Computed values

| Crystal | Symmetry | Theory | Atomic volume [Å³/atom] | measured |
|---|---|---|---|---|
| Ta2NiO6 | P4_2/mnm, no. 136 | optB88-vdW | 11.5 | volume = 11.33 Å³/atom (diffraction) |
| W3Eu2O12 | C2/c, no. 15 | GGA-PBE | 14.7 | volume = 13.89 Å³/atom (diffraction) |
| celestine (SrSO4) | Pnma | vdW-DF3-opt2 | 12.8 | volume = 12.79 Å³/atom (diffraction) |
| seligmannite (CuPbAsS3) | - | revTPSS | 22.2 | volume = 22.44 Å³/atom (diffraction) |